Computed values

| crystal | space group | system | theory | remark | result | measured |
|---|---|---|---|---|---|---|
| trigonal potassium magnesium rhodium chloride (KMgRhCl6) | No. 149 | in the unit cell of RbMgRhCl6 | BEEF-vdW | - | calculated direct gap E_g,dir 1.815 eV | - |
| hexagonal yttrium indium nitride (Y2InN) | No. 194 | - | PET-OMat-S (machine-learned potential) | - | B_0 81 GPa | - |
| Mg3BN3 | P4/mmm | - | TASK | - | conduction-band effective mass 0.36 m0 | - |
| rhombohedral tin germanide (SnGe4) | No. 160 | - | PBEsol+SOC | - | density of states within about 0.2 eV of the Fermi energy 0.056 states/eV per atom | - |
| orthorhombic Ga2InAsSb2 | No. 44 | - | HISS | - | volume per atom 28.2 A^3/atom | - |
| tetragonal Mg-Ta-Ti compound Mg2Ta2Ti | No. 139 | - | GGA-PBEsol | - | density of states within about 0.2 eV of the Fermi energy 0.928 states/eV per atom; C11 188.2 GPa; C12 74.46 GPa; C13 51.44 GPa; C33 170.1 GPa; C44 40.70 GPa | - |
| orthorhombic lanthanum tantalate | - | under uniaxial strain of +2% in the [010] direction | r²SCAN | without LO-TO splitting | highest phonon wavenumber at q = 0 (without LO–TO splitting) 830 cm^-1 | unstrained LaTaO4 (P21/c): highest zone-centre phonon 832 cm⁻¹ (polycrystal, 97.5% dense, infrared reflectivity fit) |
| triclinic LuMoO4Cl | No. 2 | - | PET-OMat-S (machine-learned potential) | - | volume per atom 17.0 A^3/atom | - |
| hexagonal GaBNAs | No. 187 | - | r2SCAN+D3(BJ) | - | volume per atom 16.1 A^3/atom | - |
| monoclinic Rb2HfBr4I2 | No. 12 | - | r²SCAN | - | B_0 10 GPa | - |
| Lu2AuZn | Pm | - | MACE-MPA-0 (machine-learned potential) | - | volume per atom 22.4 A^3/atom | - |
| RuNiCuAl2 | I4mm | +2.4% uniaxial strain along [110] | LAK | - | calculated energy gap 0.00 eV | - |
| tetragonal Pd-Au-Zn compound Pd3AuZn4 | No. 123 | - | GGA-PBEsol | - | lowest zone-center optical phonon frequency (negative if imaginary) 53.41 cm^-1; phonon resistivity ρ_ph perpendicular to c at room temperature 8.774 μΩ·cm; phonon contribution to the c-axis resistivity at room temperature 6.181 μΩ·cm; λ_e-ph 0.323; mean free path of electrons at room temperature 18.20 nm | - |
| orthorhombic Sc3CuGaAl2Ge2 | No. 38 | - | GGA-PBEsol | - | density of states within about 0.2 eV of the Fermi energy 0.512 states/eV per atom; modulus of rigidity (Hill average) 61.18 GPa; Hill Young's modulus E_H 152.2 GPa; polycrystalline Poisson's ratio ν (Hill average) 0.244; aggregate compressional wave velocity V_P 5.936 km/s; transverse sound velocity v_t of the polycrystalline aggregate 3.455 km/s | - |
| triclinic Ra3Sr3S2O4 | No. 2 | - | GGA-PBEsol | - | conduction-band effective mass 0.54 m0 | - |
| BN | F-43m | -2.4% uniaxial strain along [001] | GGA-PBEsol | - | volume per atom 5.8 A^3/atom | unstrained BN (F-43m): volume 5.91 Å³/atom (diffraction) |
| trigonal cesium lead indium chloride (CsPbInCl6) | No. 149 | - | AM05 | without LO-TO splitting | highest phonon wavenumber at q = 0 (without LO–TO splitting) 251 cm^-1 | - |
| rhombohedral copper gallium tin oxide (CuGaSn2O6) | No. 146 | - | GGA-PBEsol | - | lowest zone-center optical phonon frequency (negative if imaginary) 82.66 cm^-1 | - |
| monoclinic MgZn5S4Te2 | No. 8 | - | PBEsol+D3 | doubtful: it includes the strain energy of another functional's geometry | E_form -0.65 eV atom⁻¹ | - |
| rhombohedral calcium yttrium sulfide (CaYS2) | No. 166 | - | GGA-PBEsol | - | B_0 80 GPa | - |
| Mg2HgGe | Fm-3m | - | BLYP | - | modulus of rigidity (Hill average) 21.84 GPa; Hill Young's modulus E_H 56.75 GPa; C11 92.58 GPa; C12 24.28 GPa; C44 16.07 GPa; polycrystalline Poisson's ratio ν (Hill average) 0.299 | - |
| orthorhombic Nb-Pt compound NbPt2 | No. 71 | +4.5% [100]/[001] shear strain | HSE | - | density of states within about 0.2 eV of the Fermi energy 0.414 states/eV per atom; average Fermi velocity 7.953 10⁵ m/s; E(ε) − E(0) 8.134 meV/atom; τ 3.625 GPa | - |
| monoclinic CdIn2S2Se2 | No. 5 | - | GGA-PBEsol | doubtful | mean high-frequency relative permittivity 7.162; long-wavelength index of refraction (isotropic average) 2.676 | - |
| trigonal MoSi5C6 | No. 156 | - | HISS | - | density of states within about 0.4 eV of the Fermi energy 0.100 states/eV per atom | - |